First-principles data

Experimentally, BaMn2As2 (I4/mmm) has a = 4.168, c = 13.468 Å (tetragonal ThCr2Si2-type, 300 K, neutron powder diffraction). PBE+U predicts that BaMn2As2 (I4/mmm) has a lattice parameter a of 4.280 angstrom and a c lattice constant of 13.703 angstrom.